Within DFT-PBEsol, a sheet of BiGe2SbS5 (+1.5% biaxial strain in its plane) (remark: doubtful) is found to have an ionisation energy of 5.63 eV.
In2GaScN4 (space group I-4) (+0.8% biaxial strain in the (100) plane) was studied in DFT-PBEsol, where its conduction-band effective mass equals 0.27 m0.
Within DFT-PBEsol, ordered PdGe0.5Si0.5 (space group P21/m) (+2.4% biaxial strain in the (001) plane) is found to have a computed band gap of 0.00 eV.
LaYAl2O6 (space group I-42m) (+2.4% uniaxial strain along [110], other dimensions held) was studied in DFT-PBEsol, where its nearest-neighbor distance averaged over all atoms equals 2.005 Å, its minimum distance from Y to its nearest neighbors equals 2.334 Å and its distance from yttrium to the furthest atom in its first coordination sphere equals 2.663 Å.
When BN (F-43m) is measured, the volume is 5.91 Å³/atom (diffraction). boron nitride (space group P-6m2) was studied in DFT (LDA), where its cell volume per atom equals 8.6 Å³/atom.
Within DFT-PBE, Ge2ZrHfO6 (space group Amm2) is found to have a hole conductivity effective mass (directional harmonic mean) of 0.853 m0.
Within DFT-PBE, tetragonal strontium hafnate (space group I4/mcm) is found to have a cell volume per atom of 14.0 Å³/atom.
When unstrained Mg2Pb (Fm-3m) is measured, the Debye temperature is 244 K. magnesium plumbide (space group Fm-3m) (on the lattice of Mg2Sn) was studied in DFT-PBE, where its speed of sound (longitudinal, polycrystalline) equals 3.665 km s⁻¹, its polycrystalline transverse sound velocity equals 2.015 km s⁻¹ and its Debye characteristic temperature from elastic data equals 224.2 K.